First-principles data

crystal; symmetry; system; functional; remark; calculated band gap [eV]; lab value
InAl5As6; P3m1; +2.4% shear strain between [1-100] and [11-20]; HSE06@PBE; -; 1.46; -
MoReS4; R3m; -; WC; -; 0.00; -
CdCuO2; P3m1; +1.6% uniaxial strain parallel to [0001]; RPBE+D3; -; 0.00; -
Cd2GeO6Sn; R3; pressure: 4 GPa; HSE; -; 3.14; -
chromium diselenide; P-3m1; +3% uniaxial strain parallel to [11-20]; HSEsol; -; 0.00; CrSe2 (1H (trigonal prismatic) monolayer, P63/mmc): band gap 0.75 eV (monolayer, film, nanostructure, scanning tunneling spectroscopy)
Cu2O2Pb; C2/c; under biaxial strain of -2.25% in the (010) plane; GGA-PBE; -; 0.63; unstrained Cu2O2Pb (C2/c): band gap 1.7 eV (powder, optical measurement)
CSi7; Amm2; +1% uniaxial strain along [010], other dimensions held; GFN1-xTB (tight binding); -; 0.00; -
GeN4SnZn2; Pc; pressure: 2.5 GPa; HSE06@PBE; -; 2.06; -
BaTiO3; Amm2; -; HSE; -; 3.44; BaTiO3 (P4mm): band gap 3.25 eV
AlCaHfO6Sr; F-43m; under biaxial strain of -1.5% in the (001) plane; optB88-vdW; -; 0.00; -
CoFeMn2; P4/mmm; -; r²SCAN; doubtful; 0.00; -
zinc-blende chromium antimonide; -; -; GGA-PBEsol; -; 0.00; CrSb (P63/mmc): band gap 0 eV (metallic, no gap)
ordered W0.5Mo0.5S2; P-6m2; ε_biax = +2% in the (0001) plane, all other strains zero; GW (G₀W₀@PBE); -; 1.10; unstrained W0.5Mo0.5S2 (alloy, P63/mmc): band gap 1.4 eV (photoluminescence at ambient conditions)
rhombohedral antimony; -; pressure: 1.5 GPa; revTPSS; -; 0.00; Sb (amorphous) at ambient pressure: band gap 0.1 eV
ordered Ga0.5Al0.5N; R-3m; -; GW (G₀W₀@PBE); -; 3.66; -
gallium(II) sulfide; P-6m2; -; HSE06@PBE; -; 2.24; GaS (beta polytype, hexagonal, P63/mmc): band gap 2.53 eV (300 K, photomodulated reflectance)
As3Ca4Cd4Cl4P; P-6m2; under biaxial strain of +1% in the (0001) plane; GGA-PBE; -; 0.00; -
Ge3N4; P31c; -0.8% biaxial strain in the (0001) plane; HSE06@PBE; -; 3.86; -
tin sesquioxide; Cmcm; using the Pb2O3 cell parameters; HSE06@PBE; -; 1.89; -
ordered BaSe0.5S0.5; P4/mmm; -; GGA-PBE; -; 2.04; -
AsCaFZn; P-6m2; pressure: 6 GPa; HSEsol; -; 1.60; -
PtSiV6; Pm-3; -; MS2; -; 0.00; -
GaP6Sb; R3m; -; DFT-LDA; -; 0.00; -
HLuS; P4/nmm; -; LDA (VWN); -; 0.23; -
ordered W0.5Mo0.5O3; P2_1; -3% uniaxial strain parallel to [010]; r²SCAN; -; 1.63; -
AlAs4B3; Imm2; -; HSE06@PBE; -; 1.11; -
Ca2ZrSnO6; P4/mmm; -; PBE0@PBE; -; 4.86; -
VW3; Cmmm; -; r2SCAN+SOC; -; 0.00; -
AuNaO8Re2; I-4; pressure: 4.5 GPa; GGA-PBEsol; -; 1.05; -
AlAsGa3P3; Cm; ε_biax = +2.4% in the (001) plane, all other strains zero; HSE06@PBE; -; 1.85; -
HfZrGe2O8; Pmm2; -; HSE06@PBE; -; 2.41; -
Li2O6PTa; P4/m; -; GGA-PBE; -; 1.84; -